Relaxed structures from a DFT study of Pd on Zr's site in Pb2ZrTiO6 (R3m)

They can include metastable forms and reference structures, such as a clean host or a free molecule. Learned potentials proposed many of the starting structures, and made any amorphous part.

A periodic cell (O78Pb26PdTi13Zr12, charge +4, atomic moments summing to 1.8 μB), relaxed in r2SCAN:
130
Lattice="11.4679 -3.3105 4.7477 8.6009 1.6552 -9.4954 2.867 8.2762 9.4954" pbc="T T T"
O 10.068 2.26 -7.617
Ti 8.601 1.649 -6.267
O 7.045 1.012 -5.376
O 9.914 0.603 -5.346
O 15.698 0.751 -5.295
O 8.818 3.287 -5.334
O 12.824 1.027 -5.169
Pb 11.384 3.349 -4.876
Zr 11.447 -0.067 -3.863
Zr 17.228 0.035 -3.9
Zr 8.623 4.928 -3.862
O 15.802 -1.028 -2.851
O 18.814 -0.753 -2.901
O 7.556 -0.226 -2.876
O 10.786 1.684 -2.877
O 5.407 1.788 -2.889
O 12.893 3.783 -2.864
O 10.29 4.326 -2.873
O 13.05 -0.705 -2.801
O 17.053 1.727 -2.798
O 7.475 3.507 -2.807
Pb 14.445 1.669 -2.453
Pb 11.394 6.716 -2.487
Pb 8.622 1.638 -2.291
Ti 5.606 3.323 -1.56
Ti 14.307 -1.643 -1.475
Ti 17.222 3.302 -1.476
Ti 11.511 3.386 -1.537
O 3.076 0.003 -0.557
O 8.971 0.101 -0.598
O 7.064 2.037 -0.6
O 12.741 2.283 -0.56
O 9.766 2.705 -0.616
O 9.979 7.323 -0.568
O 14.551 -0.03 -0.492
O 18.522 2.328 -0.463
O 4.24 2.645 -0.54
O 15.673 2.624 -0.539
O 11.617 4.9 -0.516
O 12.859 7.56 -0.517
Pb 17.15 -0.017 -0.18
Pb 8.565 4.903 -0.085
Pb 5.825 -0.005 0.028
Pb 11.427 0.073 -0.042
Pb 14.375 4.996 -0.016
Pd 8.592 1.631 0.696
Zr 2.903 1.631 0.904
Zr 14.317 1.67 0.894
Zr 11.409 6.575 0.889
O 7.343 0.553 1.733
O 10.175 1.109 1.748
O 8.234 3.248 1.734
O 11.286 -1.518 1.893
O 12.873 0.702 1.942
O 4.564 0.97 1.897
O 16.043 1.004 1.892
O 19.884 3.338 1.912
O 2.661 3.384 1.912
O 14.192 3.426 1.902
O 9.991 5.532 1.914
O 15.788 5.644 1.903
O 13.055 5.933 1.935
O 18.795 5.851 1.876
O 11.311 8.345 1.862
O 7.314 5.819 1.961
Pb 14.194 8.151 2.242
Pb 8.569 8.435 2.232
Pb 14.361 -1.803 2.252
Pb 8.605 -1.532 2.256
Pb 5.88 3.249 2.313
Pb 11.351 3.197 2.268
Pb 17.18 3.44 2.273
Ti 5.647 -0.044 3.343
Ti 11.547 -0.045 3.302
Ti 14.306 4.925 3.286
Ti 20.058 4.986 3.267
Ti 8.613 5.064 3.32
O 9.945 -0.666 4.149
O 17.475 1.571 4.187
O 5.935 1.666 4.156
O 11.582 1.65 4.225
O 9.925 3.943 4.16
O 4.203 3.993 4.226
O 15.695 3.993 4.208
O 7.113 4.223 4.212
O 18.561 4.282 4.221
O 14.486 6.618 4.218
O 20.205 6.595 4.213
O 12.815 -0.947 4.254
O 12.843 4.304 4.278
O 8.811 6.573 4.326
Pb 8.595 1.678 4.631
Pb 11.537 6.647 4.598
Pb 14.281 1.665 4.739
Pb 5.725 6.617 4.718
Pb 17.232 6.565 4.716
Zr 5.722 3.286 5.633
Zr 11.427 3.317 5.639
Zr 17.234 3.258 5.634
Zr 8.594 8.339 5.612
O 15.745 2.292 6.639
O 17.033 5.041 6.623
O 12.936 7.116 6.625
O 4.459 7.536 6.65
O 10.014 2.314 6.684
O 7.3 2.545 6.659
O 13.021 2.58 6.657
O 5.629 5.043 6.652
O 11.138 5.144 6.652
O 7.207 7.299 6.653
Pb 11.527 0.006 7.024
Pb 8.502 4.888 7.026
Pb 14.443 4.888 6.996
Ti 11.532 6.541 7.942
Ti 14.352 1.647 8.018
Ti 5.74 6.579 8.028
O 18.573 5.654 8.928
O 9.907 6.168 8.928
O 12.825 0.93 8.962
O 8.752 3.334 8.958
O 14.477 3.295 8.959
O 7.082 5.656 8.977
O 12.757 5.66 8.981
O 15.716 5.887 8.956
Pb 2.867 8.226 9.447
Pb 11.466 3.226 9.471
Zr 8.62 4.998 10.388
Zr 14.322 4.987 10.385
O 12.915 3.9 11.377
O 8.48 6.772 11.422

A periodic cell (O78Pb26PdTi13Zr12, charge -4), relaxed in r2SCAN:
130
Lattice="11.4679 -3.3105 4.7477 8.6009 1.6552 -9.4954 2.867 8.2762 9.4954" pbc="T T T"
O 9.79 2.592 -7.62
Ti 8.588 1.653 -6.237
O 12.951 0.586 -5.295
O 7.211 0.712 -5.312
O 10.096 0.909 -5.34
O 15.757 0.851 -5.259
O 8.492 3.301 -5.302
Pb 11.509 3.337 -4.783
Zr 11.47 -0.002 -3.863
Zr 17.194 -0.005 -3.867
Zr 8.593 4.952 -3.835
O 15.591 -0.76 -2.851
O 5.782 1.729 -2.866
O 11.64 1.765 -2.889
O 10.095 4.037 -2.859
O 12.911 -0.99 -2.835
O 18.619 -0.983 -2.826
O 17.277 1.734 -2.806
O 7.032 4.152 -2.849
O 12.762 4.248 -2.822
Pb 14.397 1.623 -2.425
Pb 11.436 6.711 -2.426
Pb 8.594 1.649 -2.267
Ti 14.33 -1.647 -1.46
Ti 17.202 3.303 -1.461
Ti 5.687 3.362 -1.524
Ti 11.534 3.363 -1.516
O 10.129 2.462 -0.655
O 8.598 -0.095 -0.648
O 7.136 2.55 -0.634
O 12.937 7.366 -0.57
O 2.732 -0.023 -0.523
O 14.291 0.001 -0.546
O 4.35 2.34 -0.522
O 15.827 2.393 -0.53
O 12.939 2.539 -0.521
O 18.68 2.547 -0.524
O 17.108 4.949 -0.488
O 11.363 4.954 -0.491
O 10.099 7.529 -0.535
Pb 11.062 0.216 -0.153
Pb 6.044 0.314 -0.12
Pb 8.635 4.441 -0.059
Pb 17.175 -0.021 -0.031
Pb 14.394 4.974 0.02
Zr 2.858 1.626 0.928
Zr 14.292 1.635 0.906
Zr 11.451 6.582 0.915
O 5.945 -1.493 1.875
O 15.818 0.672 1.868
O 10.432 0.915 1.873
Pd 8.42 1.14 1.919
O 6.411 1.186 1.913
O 2.996 3.392 1.898
O 14.498 3.416 1.868
O 20.157 3.384 1.903
O 7.187 5.648 1.93
O 18.663 5.632 1.889
O 12.984 5.69 1.899
O 15.706 5.837 1.92
O 11.592 8.402 1.852
O 11.505 -1.556 1.958
O 8.871 3.534 1.97
O 4.013 0.538 2.132
O 12.942 0.827 2.08
O 9.942 5.975 2.057
Pb 11.253 3.112 2.227
Pb 14.355 -1.681 2.347
Pb 8.494 -1.505 2.271
Pb 17.174 3.45 2.293
Pb 5.751 3.473 2.26
Pb 8.634 8.191 2.315
Pb 14.325 8.302 2.305
Ti 5.658 0.03 3.278
Ti 11.504 -0.039 3.262
Ti 8.624 4.941 3.256
Ti 14.291 4.941 3.282
Ti 20.074 4.961 3.301
O 10.045 -0.854 4.233
O 12.941 -0.779 4.245
O 17.078 1.629 4.228
O 7.214 3.983 4.191
O 12.995 4.021 4.247
O 18.654 4.075 4.18
O 4.335 4.195 4.211
O 15.818 4.195 4.184
O 8.427 6.638 4.227
O 14.211 6.565 4.237
O 11.321 1.65 4.258
O 10.062 4.246 4.3
O 19.989 6.551 4.28
O 5.546 1.543 4.407
Pb 8.632 1.619 4.65
Pb 14.341 1.677 4.729
Pb 11.491 6.565 4.696
Pb 22.911 6.606 4.725
Pb 5.721 6.656 4.739
Pb 17.203 6.674 4.726
Zr 5.759 3.31 5.646
Zr 11.466 3.271 5.638
Zr 17.255 3.322 5.621
Zr 8.604 8.24 5.638
O 12.951 2.318 6.649
O 15.644 2.534 6.626
O 11.626 5.048 6.6
O 5.86 5.089 6.624
O 17.295 5.059 6.647
O 4.314 7.317 6.638
O 10.057 7.258 6.631
O 12.784 7.451 6.615
O 7.197 2.406 6.733
O 9.935 2.557 6.749
O 6.998 7.529 6.66
Pb 11.453 -0.021 7.076
Pb 8.591 4.867 7.072
Pb 14.396 4.962 7.061
Ti 14.333 1.664 8.021
Ti 11.474 6.539 7.959
Ti 5.745 6.612 8.032
O 12.942 0.742 8.936
O 10.094 5.646 8.916
O 12.956 5.818 8.932
O 14.269 3.293 8.95
O 15.83 5.683 8.964
O 7.19 5.821 8.954
O 18.673 5.883 8.951
Pb 11.46 3.295 9.509
Zr 8.623 5.046 10.391
Zr 14.31 5.018 10.401
O 12.815 4.074 11.388

A periodic cell (O78Pb26PdTi13Zr12, charge -3, atomic moments summing to 0.9 μB), relaxed in r2SCAN:
130
Lattice="11.4679 -3.3105 4.7477 8.6009 1.6552 -9.4954 2.867 8.2762 9.4954" pbc="T T T"
O 9.825 2.545 -7.613
Ti 8.589 1.663 -6.232
O 12.929 0.639 -5.315
O 7.2 0.731 -5.317
O 10.079 0.903 -5.328
O 8.498 3.318 -5.31
Pb 11.496 3.344 -4.781
Zr 11.466 0.004 -3.867
Zr 17.196 0.003 -3.871
Zr 8.6 4.967 -3.839
O 12.922 -0.982 -2.855
O 18.626 -0.98 -2.854
O 15.607 -0.767 -2.88
O 5.792 1.745 -2.866
O 11.649 1.771 -2.889
O 10.099 4.048 -2.869
O 7.038 4.178 -2.857
O 17.299 1.75 -2.843
O 12.762 4.247 -2.842
Pb 14.374 1.634 -2.435
Pb 11.497 6.679 -2.427
Pb 8.568 1.632 -2.217
Ti 14.333 -1.643 -1.477
Ti 17.204 3.319 -1.466
Ti 5.687 3.359 -1.527
Ti 11.523 3.358 -1.522
O 8.594 -0.09 -0.573
O 2.733 -0.006 -0.55
O 14.298 0.006 -0.568
O 15.839 2.398 -0.553
O 10.14 2.469 -0.646
O 7.119 2.582 -0.616
O 12.934 7.383 -0.568
O 4.327 2.387 -0.537
O 12.951 2.549 -0.532
O 18.69 2.566 -0.545
O 11.388 4.976 -0.527
O 17.107 4.964 -0.523
O 10.089 7.569 -0.539
Pb 11.114 0.187 -0.172
Pb 5.914 0.268 -0.061
Pb 17.19 -0.006 -0.037
Pb 8.629 4.435 -0.018
Pb 14.368 4.995 0.011
Pb 11.457 9.9 -0.028
Zr 2.847 1.641 0.912
Zr 14.301 1.651 0.891
Zr 11.44 6.582 0.907
O 15.838 0.693 1.837
O 10.503 0.936 1.839
O 11.528 -1.551 1.939
O 5.967 -1.507 1.874
Pd 8.517 1.144 1.851
O 6.52 1.154 1.907
O 2.976 3.391 1.906
O 14.514 3.425 1.87
O 20.153 3.422 1.901
O 7.19 5.608 1.906
O 12.979 5.694 1.888
O 18.686 5.692 1.861
O 15.684 5.862 1.911
O 11.562 8.381 1.868
O 4.107 0.532 1.998
O 8.834 3.425 1.994
O 9.927 5.881 1.996
O 12.992 0.787 2.07
Pb 11.261 3.149 2.228
Pb 8.508 -1.684 2.327
Pb 14.3 -1.594 2.32
Pb 5.773 3.41 2.264
Pb 17.151 3.399 2.3
Pb 8.632 8.218 2.32
Pb 14.307 8.308 2.295
Ti 5.662 0.026 3.281
Ti 11.5 -0.024 3.264
Ti 8.622 4.942 3.262
Ti 20.077 4.933 3.267
Ti 14.3 4.956 3.276
O 10.047 -0.843 4.196
O 12.934 -0.788 4.242
O 7.187 -0.72 4.195
O 11.363 1.657 4.245
O 17.071 1.676 4.179
O 7.213 4.003 4.192
O 13.002 4.038 4.241
O 18.654 4.126 4.184
O 4.333 4.22 4.215
O 15.827 4.23 4.186
O 8.464 6.632 4.203
O 14.216 6.586 4.227
O 19.98 6.651 4.157
O 5.519 1.587 4.339
O 10.068 4.243 4.277
Pb 8.636 1.641 4.719
Pb 14.334 1.677 4.725
Pb 11.487 6.602 4.713
Pb 17.184 6.61 4.716
Pb 5.71 6.652 4.727
Zr 5.753 3.319 5.631
Zr 11.479 3.297 5.625
Zr 17.255 3.303 5.625
Zr 8.594 8.264 5.641
O 12.944 2.335 6.65
O 15.641 2.537 6.616
O 5.841 5.078 6.629
O 11.618 5.064 6.602
O 17.308 5.057 6.634
O 4.316 7.309 6.624
O 10.061 7.289 6.637
O 7.009 7.501 6.637
O 12.783 7.474 6.632
O 7.204 2.374 6.678
O 9.918 2.545 6.683
Pb 14.378 4.96 7.05
Pb 11.471 0.017 7.08
Pb 8.585 4.928 7.066
Ti 14.34 1.669 8.017
Ti 5.739 6.642 8.015
Ti 11.468 6.57 7.979
O 12.944 0.763 8.941
O 14.269 3.308 8.939
O 10.089 5.658 8.903
O 15.84 5.694 8.948
O 7.192 5.849 8.941
O 12.958 5.826 8.922
O 18.685 5.882 8.929
Pb 11.465 3.321 9.477
Zr 8.605 5.04 10.377
Zr 14.326 5.023 10.383
O 12.787 4.152 11.369

A periodic cell (O78Pb26PdTi13Zr12, charge -1, atomic moments summing to 1 μB), relaxed in r2SCAN:
130
Lattice="11.4679 -3.3105 4.7477 8.6009 1.6552 -9.4954 2.867 8.2762 9.4954" pbc="T T T"
O 9.889 2.507 -7.63
Ti 8.619 1.691 -6.252
O 7.185 0.794 -5.322
O 12.894 0.77 -5.334
O 10.04 0.881 -5.319
O 15.769 0.881 -5.295
O 8.534 3.336 -5.336
Pb 11.522 3.321 -4.809
Zr 11.493 0.013 -3.876
Zr 17.203 0.032 -3.891
Zr 8.604 4.974 -3.867
O 18.651 -0.952 -2.879
O 12.971 -0.913 -2.866
O 15.676 -0.848 -2.888
O 5.729 1.777 -2.863
O 11.573 1.783 -2.919
O 17.246 1.772 -2.868
O 7.053 4.128 -2.868
O 10.105 4.055 -2.901
O 12.791 4.182 -2.9
Pb 8.664 1.672 -2.411
Pb 14.362 1.692 -2.439
Pb 11.436 6.698 -2.446
Ti 14.322 -1.622 -1.493
Ti 5.729 3.347 -1.508
Ti 17.198 3.331 -1.507
Ti 11.517 3.369 -1.541
O 10.138 2.451 -0.669
O 2.786 0.036 -0.581
O 14.325 0.024 -0.578
O 15.811 2.448 -0.559
O 4.299 2.455 -0.576
O 12.968 2.555 -0.599
O 18.663 2.557 -0.573
O 11.431 4.998 -0.579
O 17.141 4.995 -0.587
O 12.915 7.445 -0.574
O 10.073 7.531 -0.575
O 8.534 0.012 -0.539
O 7.159 2.554 -0.534
Pb 5.807 0.063 0
Pb 11.325 0.115 -0.046
Pb 17.177 0.058 -0.041
Pb 8.6 4.865 -0.034
Pb 14.344 5.002 -0.014
Pd 8.561 1.661 0.719
Zr 2.866 1.677 0.888
Zr 14.303 1.681 0.885
Zr 11.455 6.616 0.886
O 10.026 0.817 1.809
O 8.68 3.346 1.801
O 11.41 -1.508 1.882
O 4.294 0.731 1.899
O 15.808 0.75 1.882
O 12.742 0.846 1.861
O 6.939 0.852 1.936
O 2.887 3.445 1.868
O 14.424 3.431 1.869
O 20.144 3.414 1.869
O 7.213 5.64 1.868
O 12.98 5.739 1.872
O 18.68 5.673 1.868
O 9.905 5.763 1.871
O 15.673 5.819 1.867
O 11.501 8.382 1.866
Pb 5.964 3.184 2.241
Pb 11.155 3.174 2.209
Pb 14.436 -1.674 2.301
Pb 8.654 -1.409 2.259
Pb 17.173 3.397 2.316
Pb 14.388 8.272 2.302
Pb 8.624 8.44 2.282
Ti 20.068 5.014 3.247
Ti 5.742 0.018 3.255
Ti 11.514 0.006 3.255
Ti 8.586 5.046 3.264
Ti 14.287 4.965 3.25
O 7.208 4.051 4.148
O 10.019 -0.795 4.163
O 12.894 -0.753 4.188
O 5.621 1.663 4.213
O 11.379 1.684 4.159
O 17.134 1.674 4.177
O 12.948 4.13 4.22
O 18.654 4.132 4.183
O 4.314 4.234 4.194
O 10.031 4.177 4.152
O 15.802 4.205 4.167
O 8.524 6.616 4.208
O 14.267 6.635 4.181
O 20.033 6.644 4.169
Pb 8.629 1.686 4.692
Pb 14.34 1.709 4.722
Pb 17.211 6.616 4.705
Pb 5.681 6.689 4.714
Pb 11.501 6.691 4.705
Zr 17.223 3.32 5.621
Zr 5.745 3.353 5.602
Zr 11.462 3.353 5.592
Zr 8.606 8.314 5.623
O 7.211 2.41 6.629
O 12.923 2.414 6.606
O 9.913 2.511 6.606
O 15.613 2.555 6.601
O 5.822 5.108 6.606
O 11.519 5.111 6.616
O 17.25 5.066 6.625
O 4.323 7.368 6.611
O 10.078 7.387 6.629
O 7.012 7.536 6.614
O 12.759 7.527 6.619
Pb 14.362 4.921 7.045
Pb 11.499 0.077 7.06
Pb 8.573 4.972 7.062
Ti 14.371 1.657 7.99
Ti 5.727 6.648 7.998
Ti 11.456 6.621 7.976
O 12.911 0.823 8.91
O 14.276 3.347 8.906
O 10.046 5.779 8.915
O 15.813 5.751 8.941
O 7.182 5.858 8.912
O 12.921 5.867 8.91
O 18.672 5.86 8.908
Pb 11.49 3.291 9.461
Pb 2.865 8.241 9.46
Zr 8.623 4.995 10.375
Zr 14.307 5.022 10.365
O 12.789 4.135 11.35
O 8.626 6.735 11.375

A periodic cell (O78Pb26PdTi13Zr12, charge +1, atomic moments summing to 0.9 μB), relaxed in r2SCAN:
130
Lattice="11.4679 -3.3105 4.7477 8.6009 1.6552 -9.4954 2.867 8.2762 9.4954" pbc="T T T"
O 9.925 2.495 -7.593
Ti 8.607 1.665 -6.24
O 7.188 0.761 -5.326
O 10.044 0.866 -5.299
O 8.532 3.297 -5.305
O 12.94 0.794 -5.249
Pb 11.41 3.309 -4.779
Zr 11.465 -0.023 -3.852
Zr 17.207 0.029 -3.906
Zr 8.57 4.959 -3.856
O 18.659 -0.978 -2.883
O 15.667 -0.834 -2.882
O 11.479 1.74 -2.859
O 5.763 1.76 -2.866
O 10.07 4.018 -2.876
O 12.77 4.12 -2.86
O 12.952 -0.949 -2.845
O 17.23 1.75 -2.845
O 7.026 4.141 -2.85
Pb 8.634 1.629 -2.477
Pb 14.392 1.661 -2.42
Pb 11.388 6.676 -2.445
Ti 14.306 -1.643 -1.482
Ti 5.706 3.336 -1.51
Ti 11.498 3.322 -1.525
Ti 17.193 3.317 -1.497
O 2.767 0.005 -0.551
O 8.512 0.028 -0.574
O 4.322 2.41 -0.575
O 10.035 2.421 -0.569
O 12.912 2.519 -0.56
O 18.664 2.546 -0.561
O 11.386 4.954 -0.565
O 17.131 4.983 -0.565
O 12.921 7.4 -0.554
O 10.067 7.521 -0.554
O 14.303 0.006 -0.549
O 15.782 2.443 -0.541
O 7.205 2.565 -0.541
Pb 5.838 0.038 -0.065
Pb 11.386 0.045 -0.055
Pb 17.149 0.025 -0.044
Pb 8.575 4.848 -0.044
Pb 14.363 4.982 -0.013
Pb 11.487 9.881 -0.021
Pd 8.596 1.658 0.653
Zr 2.904 1.625 0.915
Zr 14.294 1.664 0.91
Zr 11.413 6.57 0.876
O 9.961 0.758 1.732
O 7.193 0.863 1.755
O 8.707 3.278 1.758
O 5.85 -1.511 1.896
O 11.467 -1.511 1.891
O 15.794 0.721 1.907
O 4.445 0.771 1.894
O 12.712 0.856 1.884
O 2.951 3.414 1.871
O 14.404 3.425 1.895
O 20.156 3.392 1.883
O 7.207 5.589 1.88
O 18.657 5.633 1.88
O 9.893 5.723 1.893
O 12.981 5.762 1.886
O 15.667 5.819 1.879
O 11.574 8.349 1.868
Pb 8.587 -1.284 2.236
Pb 11.193 3.174 2.235
Pb 14.453 -1.75 2.302
Pb 5.91 3.18 2.271
Pb 17.199 3.399 2.316
Pb 14.176 8.107 2.273
Pb 8.577 8.46 2.274
Ti 5.64 -0.044 3.294
Ti 11.557 -0.035 3.294
Ti 14.292 4.92 3.27
Ti 8.574 5.043 3.291
Ti 20.054 5.016 3.262
O 10.039 -0.825 4.156
O 7.211 -0.733 4.16
O 17.11 1.648 4.201
O 5.721 1.655 4.171
O 11.363 1.662 4.155
O 7.211 4.04 4.172
O 12.942 4.117 4.245
O 18.644 4.09 4.188
O 4.328 4.202 4.195
O 10.028 4.166 4.168
O 15.802 4.201 4.19
O 8.504 6.596 4.229
O 14.258 6.631 4.181
O 19.976 6.6 4.219
O 12.916 -0.757 4.25
Pb 8.561 1.683 4.684
Pb 14.349 1.657 4.743
Pb 5.667 6.65 4.736
Pb 11.485 6.627 4.707
Pb 17.213 6.57 4.723
Zr 5.714 3.315 5.617
Zr 11.446 3.306 5.604
Zr 17.22 3.289 5.638
Zr 8.606 8.285 5.626
O 12.903 2.343 6.625
O 7.196 2.388 6.644
O 9.895 2.497 6.633
O 15.604 2.551 6.626
O 17.282 5.047 6.639
O 5.826 5.076 6.621
O 11.511 5.066 6.65
O 4.309 7.338 6.635
O 10.076 7.353 6.631
O 7.002 7.534 6.629
O 12.752 7.474 6.628
Pb 11.495 0.055 7.062
Pb 8.558 4.929 7.07
Pb 14.363 4.891 7.058
Ti 14.357 1.632 8.005
Ti 5.715 6.605 8.016
Ti 11.459 6.579 7.97
O 12.936 0.75 8.926
O 14.255 3.313 8.932
O 7.18 5.845 8.938
O 10.055 5.767 8.94
O 12.923 5.87 8.937
O 18.682 5.869 8.915
O 15.811 5.725 8.955
Pb 11.465 3.292 9.479
Zr 8.612 5.004 10.393
Zr 14.294 5 10.395
O 12.78 4.114 11.382

A periodic cell (O78Pb26PdTi13Zr12, charge -2, atomic moments summing to 2 μB), relaxed in r2SCAN:
130
Lattice="11.4679 -3.3105 4.7477 8.6009 1.6552 -9.4954 2.867 8.2762 9.4954" pbc="T T T"
O 9.864 2.57 -7.623
Ti 8.598 1.655 -6.241
O 7.223 0.722 -5.315
O 12.949 0.7 -5.316
O 10.092 0.931 -5.321
O 8.489 3.311 -5.315
Pb 11.487 3.308 -4.792
Zr 11.459 -0.001 -3.867
Zr 17.2 -0.02 -3.863
Zr 8.602 4.96 -3.865
O 12.914 -0.992 -2.873
O 18.644 -0.994 -2.852
O 15.605 -0.767 -2.875
O 5.849 1.759 -2.865
O 11.626 1.761 -2.891
O 17.324 1.751 -2.88
O 10.052 3.98 -2.859
O 6.997 4.215 -2.894
O 12.742 4.227 -2.879
Pb 14.329 1.651 -2.446
Pb 11.455 6.669 -2.442
Pb 8.596 1.665 -2.33
Ti 14.329 -1.647 -1.491
Ti 5.704 3.331 -1.511
Ti 11.485 3.341 -1.507
Ti 17.2 3.31 -1.497
O 8.45 -0.063 -0.585
O 2.729 0.009 -0.573
O 14.233 0.005 -0.578
O 4.347 2.406 -0.55
O 10.173 2.387 -0.583
O 15.844 2.373 -0.567
O 12.993 2.599 -0.589
O 18.697 2.584 -0.578
O 7.18 2.656 -0.588
O 17.085 4.956 -0.568
O 12.951 7.365 -0.578
O 10.091 7.554 -0.569
O 11.361 4.973 -0.547
Pb 17.181 0.011 -0.037
Pb 5.853 0.086 0.003
Pb 11.334 0.071 -0.009
Pb 8.607 4.842 -0.004
Pb 14.343 4.994 -0.024
Pd 8.599 1.663 0.827
Zr 2.871 1.661 0.88
Zr 14.31 1.671 0.872
Zr 11.467 6.629 0.882
O 11.638 -1.599 1.921
O 10.092 0.558 1.933
O 4.267 0.652 1.916
O 15.768 0.668 1.859
O 6.907 0.912 1.944
O 12.751 0.893 1.875
O 2.989 3.417 1.876
O 14.481 3.419 1.869
O 20.182 3.402 1.872
O 8.801 3.508 1.936
O 7.187 5.648 1.874
O 18.658 5.631 1.865
O 12.934 5.65 1.87
O 9.898 5.923 1.921
O 15.633 5.866 1.873
O 11.601 8.393 1.87
Pb 14.281 -1.636 2.304
Pb 8.613 -1.468 2.282
Pb 5.887 3.203 2.275
Pb 11.297 3.25 2.275
Pb 17.204 3.354 2.3
Pb 8.61 8.24 2.31
Pb 14.37 8.289 2.31
Ti 11.446 0.005 3.248
Ti 5.744 0.013 3.254
Ti 8.607 4.956 3.253
Ti 14.304 4.959 3.251
Ti 20.069 4.991 3.257
O 10.104 -0.933 4.222
O 7.232 -0.728 4.189
O 12.972 -0.716 4.183
O 5.584 1.647 4.222
O 11.331 1.671 4.178
O 17.057 1.687 4.163
O 7.222 4.028 4.183
O 12.962 4.047 4.194
O 18.672 4.074 4.173
O 4.356 4.242 4.189
O 10.101 4.282 4.218
O 15.817 4.26 4.177
O 8.461 6.644 4.181
O 14.213 6.618 4.182
O 19.973 6.619 4.189
Pb 11.469 -3.295 4.709
Pb 8.605 1.642 4.72
Pb 14.34 1.65 4.711
Pb 5.734 6.63 4.703
Pb 11.453 6.611 4.702
Pb 17.183 6.612 4.707
Zr 5.732 3.324 5.627
Zr 11.478 3.309 5.625
Zr 17.209 3.306 5.614
Zr 8.594 8.284 5.631
O 7.183 2.32 6.624
O 12.911 2.314 6.626
O 9.881 2.543 6.613
O 15.6 2.573 6.611
O 5.868 5.067 6.626
O 11.611 5.06 6.621
O 17.308 5.062 6.622
O 4.316 7.269 6.61
O 10.04 7.264 6.607
O 7.01 7.51 6.622
O 12.745 7.511 6.631
Pb 14.371 4.937 7.047
Pb 11.485 0.001 7.056
Pb 8.6 4.974 7.053
Ti 14.364 1.638 7.997
Ti 5.74 6.635 7.996
Ti 11.474 6.601 7.986
O 12.962 0.731 8.928
O 14.228 3.306 8.916
O 10.077 5.67 8.906
O 15.833 5.679 8.93
O 7.21 5.878 8.921
O 12.953 5.888 8.949
O 18.682 5.897 8.93
Pb 11.472 3.3 9.469
Zr 8.614 4.986 10.37
Zr 14.326 4.973 10.368
O 12.767 4.164 11.367
O 8.725 6.724 11.371

A periodic cell (O78Pb26PdTi13Zr12, charge +4, atomic moments summing to 1.8 μB), relaxed in r2SCAN:
130
Lattice="11.4679 -3.3105 4.7477 8.6009 1.6552 -9.4954 2.867 8.2762 9.4954" pbc="T T T"
O 9.935 2.595 -7.554
Ti 8.594 1.66 -6.235
O 7.224 0.683 -5.33
O 10.088 0.932 -5.29
O 8.441 3.275 -5.281
O 13.02 0.69 -5.24
Pb 11.408 3.319 -4.854
Zr 17.184 0.033 -3.893
Zr 8.605 4.991 -3.873
Zr 11.449 0.003 -3.837
O 12.886 -1.076 -2.87
O 18.634 -1.004 -2.872
O 15.599 -0.735 -2.867
O 5.883 1.744 -2.882
O 6.973 4.25 -2.906
O 11.623 1.742 -2.836
O 17.338 1.745 -2.831
O 9.959 3.879 -2.808
O 12.696 4.249 -2.837
Pb 8.631 1.713 -2.538
Pb 11.428 6.779 -2.474
Pb 14.364 1.619 -2.448
Ti 5.678 3.361 -1.569
Ti 11.536 3.352 -1.562
Ti 14.306 -1.654 -1.474
Ti 17.188 3.322 -1.494
O 7.404 2.782 -0.663
O 14.115 0.005 -0.566
O 10.133 2.086 -0.56
O 4.438 2.289 -0.617
O 18.714 2.604 -0.564
O 10.126 7.612 -0.558
O 2.724 -0.004 -0.537
O 8.284 0.016 -0.499
O 15.822 2.362 -0.533
O 12.946 2.637 -0.543
O 11.174 4.887 -0.497
O 17.068 4.962 -0.52
O 12.957 7.307 -0.534
Pb 17.223 0.031 -0.092
Pb 5.774 0.054 -0.125
Pb 8.578 4.915 -0.131
Pb 14.383 4.989 -0.015
Pb 11.465 9.884 -0.035
Pb 11.294 0.088 0.063
Pd 8.543 1.753 0.655
Zr 2.93 1.579 0.885
Zr 14.3 1.662 0.869
Zr 11.405 6.575 0.878
O 8.968 3.386 1.619
O 6.859 1.499 1.725
O 9.729 0.664 1.767
O 6.06 -1.455 1.866
O 11.53 -1.478 1.926
O 4.315 0.529 1.898
O 15.728 0.622 1.888
O 12.609 0.961 1.86
O 3.582 3.34 1.858
O 14.482 3.398 1.908
O 20.245 3.401 1.902
O 6.884 5.175 1.875
O 12.877 5.639 1.917
O 18.614 5.589 1.919
O 9.694 5.902 1.859
O 15.617 5.902 1.903
O 11.621 8.355 1.866
Pb 14.48 -1.768 2.25
Pb 11.393 3.228 2.222
Pb 8.628 -1.552 2.266
Pb 17.18 3.363 2.26
Pb 14.172 8.19 2.261
Pb 8.597 8.427 2.251
Pb 5.751 3.305 2.466
Ti 5.635 -0.061 3.27
Ti 8.617 4.989 3.274
Ti 14.299 4.955 3.276
Ti 20.058 4.987 3.266
Ti 11.577 -0.029 3.362
O 7.277 -0.588 4.132
O 5.495 1.709 4.106
O 7.256 3.849 4.125
O 4.492 4.349 4.138
O 10.12 -0.883 4.211
O 16.98 1.647 4.153
O 11.295 1.675 4.156
O 1.606 3.931 4.174
O 10.053 4.246 4.186
O 15.85 4.259 4.197
O 8.361 6.551 4.189
O 14.173 6.61 4.214
O 19.917 6.613 4.211
O 13 -0.625 4.324
O 12.996 4.025 4.256
O 18.756 3.958 4.259
Pb 8.623 1.644 4.617
Pb 14.398 1.695 4.659
Pb 11.507 6.591 4.729
Pb 17.184 6.573 4.723
Pb 5.689 6.68 4.697
Zr 11.488 3.272 5.647
Zr 17.16 3.292 5.623
Zr 8.614 8.273 5.611
Zr 5.739 3.33 5.681
O 12.903 2.127 6.624
O 7.161 2.304 6.649
O 9.879 2.562 6.649
O 15.507 2.693 6.617
O 5.893 5.078 6.645
O 10.021 7.232 6.639
O 11.615 5.029 6.672
O 17.393 5.006 6.657
O 4.26 7.288 6.666
O 12.728 7.528 6.671
O 6.985 7.591 6.656
Pb 11.382 -0.002 7.033
Pb 14.335 5.05 7.025
Pb 8.662 4.937 7.061
Ti 14.338 1.731 8.005
Ti 5.739 6.593 8.028
Ti 11.432 6.666 8.013
O 10.11 5.646 8.946
O 14.169 3.284 8.988
O 15.836 5.655 8.963
O 7.222 5.92 8.974
O 18.677 5.934 8.954
O 12.961 6.02 8.987
Pb 11.414 3.35 9.461
Zr 8.605 5.018 10.409
Zr 14.315 5.025 10.401
O 12.741 4.212 11.386
